r²SCAN gives a neutral Li<sub>i</sub> center in bcc metallic lithium (cell size N<sub>atoms</sub> = 54) a N(E) within ~0.4 eV of E<sub>F</sub> of 0.428 states/eV per atom. Experimentally, ZnSiO3 (C2/c) has a volume of 11.05 Å³/atom (diffraction). GGA-PBE predicts that zinc metasilicate (ZnSiO<sub>3</sub>) (R32) has an average volume per atom of 9.2 A^3/atom.